DFT results

TM gives NiCoTi (Imma, #74) a density of states within about 0.4 eV of the Fermi level of 1.252 states/eV per atom, a spin polarisation near the Fermi level of -19.38 % and a largest spin moment on one atom of 0.911 μB.
DFT (r2SCAN) predicts that AlCuPtRh (Pmmm, #47) has a density of 12.12 g/cm³, a mean distance to the nearest neighbour of 2.574 Å, a lattice constant a of 3.033 Å, a lattice constant b of 4.159 Å, a lattice constant c of 4.220 Å and a mean distance from the Rh site to its 12 nearest neighbours of 2.712 Å.
In experiments on unstrained GeO2 (P3121), the highest zone-centre phonon is 960 cm⁻¹ (Raman). DFT (r2SCAN) predicts that α-quartz germanium(IV) oxide (+3% biaxial strain in the (0001) plane, other dimensions held) (remark: without LO-TO splitting) has a highest zone-center phonon frequency of 950 cm-1.
DFT-PBEsol predicts that SnHfCd₂O₆ (R3, #146) has a volume of 12.5 Å³/atom.
As measured, PdLi2O2 (Immm) has a volume of 10.41 Å³/atom (diffraction). DFT (r2SCAN) gives PdLi₂O₂ (Immm, #71) a volume of 10.3 Å³/atom.
DFT-PBEsol gives Al₂TiRu₃ (P-3m1, #164) a density of states within about 0.4 eV of the Fermi level of 0.636 states/eV per atom, a shear modulus (Hill average) of 112.6 GPa, a Young's modulus (Hill average) of 289.7 GPa, a highest zone-centre vibration of the computed cell of 351.8 cm⁻¹, an energy of mixing from RuAl and RuTi in the Pm-3m structure of -45.27 meV/atom and a Poisson's ratio (Hill average) of 0.287.
SevenNet-l3i5 (machine-learned potential) gives NiRuW₂ (I4/mmm, #139) a lowest optical phonon at the zone centre (negative if imaginary) of 57.14 cm⁻¹.
DFT (r2SCAN) gives ZrVAl2 (P4/mmm) a resistivity times mean free path, ρλ (along c) of 13.17 10⁻¹⁶ Ω m².